Simulation summary

crystal & space group & system & theory & remark & result & measured \\
\hline
ScIn3C3 & P63/mmc & - & GW (G0W0 from r²SCAN) & - & theoretical minimum vertical band gap 0.992 eV & - \\
Ga2 In2 P1 Sb3 & P3m1 & at 4 GPa & r²SCAN0 & doubtful & theoretical minimum vertical band gap 0.550 eV & - \\
15R-zinc sulfide & R3m & +0.75% uniaxial strain along [0001] & r2SCAN & - & theoretical minimum vertical band gap 2.729 eV & unstrained ZnS (sphalerite, F-43m): band gap = 3.6 eV (at Γ) \\
Cd2 Hg1 Mg1 Te4 & Cm & - & HSE06 & - & theoretical minimum vertical band gap 1.326 eV; harmonic average of the effective mass of holes over crystal directions 0.230 m₀ & - \\
Br3 Pb1 Tl1 & Pnma & - & GW (G0W0 from r²SCAN) & - & theoretical minimum vertical band gap 3.898 eV & - \\
Ba1 Ca3 H4 Mg4 P4 & I4mm & - & r²SCAN50 & - & theoretical minimum vertical band gap 3.962 eV & - \\
CaTlInPbBr6 & R3 & - & r2SCAN & - & theoretical minimum vertical band gap 3.441 eV & - \\
As1 Bi1 Te3 & P21/m & - & HSE12 & - & theoretical minimum vertical band gap 1.319 eV & - \\
C26H26S2 & P-1 & at 4 GPa & DD-r²SCANH & - & theoretical minimum vertical band gap 3.493 eV & - \\
Cs3 F1 O4 Se1 & I4/mcm & - & CAM-B3LYP & - & theoretical minimum vertical band gap 9.291 eV & - \\
Cl6 Mg2 Pb1 & P-31m & +3% biaxial strain in the (0001) plane & TM & - & theoretical minimum vertical band gap 4.210 eV & - \\
Na2 Pt1 S2 & Immm & - & HSE06 & - & theoretical minimum vertical band gap 2.693 eV; harmonic average of the effective mass of holes over crystal directions 1.042 m₀ & - \\
Al2 As1 Ga3 N1 P3 & C2221 & +0.5% biaxial strain in the (001) plane & PBEsol & - & theoretical minimum vertical band gap 1.030 eV & - \\
As4 Ba1 O16 Sr1 Zr2 & C2/m & +2.4% shear strain between [010] and [001] & revPBE0 & - & theoretical minimum vertical band gap 6.315 eV & - \\
YScCS & P63mc & - & HSE06 & - & theoretical minimum vertical band gap 1.187 eV & - \\
Ba2 Bi1 Nb1 O6 & C2/m & - & HSE06 & - & theoretical minimum vertical band gap 3.114 eV & Ba2 Bi1 Nb1 O6 (double perovskite, R-3): smallest direct gap = 3.24 eV (film, UV-vis transmission and reflection) \\
Al1 As3 Ga3 P1 & Pmm2 & - & r2SCAN & - & theoretical minimum vertical band gap 1.514 eV & - \\
ScNbO4 & C2/c & - & SCAN+rVV10 & - & theoretical minimum vertical band gap 3.942 eV & ScNbO4 (monoclinic wolframite-type, P2/c): band gap = 4.8 eV (powder, UV-vis diffuse reflectance) \\
C18H10Cl2O2Se2 & P21/c & - & rVV10 & - & theoretical minimum vertical band gap 1.072 eV & - \\
Sr2Bi2O2Se3 & C2/m & - & r²SCAN0 & - & theoretical minimum vertical band gap 2.649 eV & - \\
AgNCO & Cmcm & at 2 GPa & N12-SX & - & theoretical minimum vertical band gap 3.206 eV & - \\
Fr2NaLiSe2 & P-4m2 & on the lattice of Fr2NaLiTe2 & LDA & - & theoretical minimum vertical band gap 1.294 eV & - \\
C10H12N2O8S2 & P-1 & +2% biaxial strain in the (001) plane, other dimensions held & HSE06+D3 & - & theoretical minimum vertical band gap 5.116 eV & - \\
LiNbO3-type zinc metatitanate & - & +3.6% uniaxial strain along [0001], other dimensions held & HSE06 & - & theoretical minimum vertical band gap 4.729 eV; total energy per atom referenced to zero strain 9.663 meV atom⁻¹; uniaxial normal stress (compression negative) 8.753 GPa & unstrained ZnTiO3 (R-3): band gap = 3.1 eV \\
Lu2 S7 Zr2 & Fd-3m & on the lattice of La2Zr2S7 & HSE06 & - & theoretical minimum vertical band gap 1.601 eV & - \\
Lu1 Mg2 O6 Sb1 & C2/m & - & PBE0 & - & theoretical minimum vertical band gap 5.018 eV; median of the energy distribution of optical transitions 12.04 eV & - \\
S1 Sb2 Sr4 & I4/mmm & - & HSE06 & - & theoretical minimum vertical band gap 1.490 eV; harmonic average of the effective mass of holes over crystal directions 0.337 m₀ & - \\
C10H8N6 & P21/c & +3.38% shear strain between [100] and [010] & rVV10 & - & theoretical minimum vertical band gap 3.094 eV & - \\
C1 N6 O1 & Pnma & - & LDA & - & theoretical minimum vertical band gap 3.466 eV & - \\
Au1 Cd1 F5 & P-1 & - & r2SCAN & - & theoretical minimum vertical band gap 2.740 eV & - \\
Mo1 O6 W1 & P4mm & -2.4% uniaxial strain along [110] & GW (G0W0 from PBE) & - & theoretical minimum vertical band gap 0.948 eV & - \\
Cd1 Li4 N2 & C2/m & -2.4% biaxial strain in the (0001) plane & LDA & - & theoretical minimum vertical band gap 1.269 eV & - \\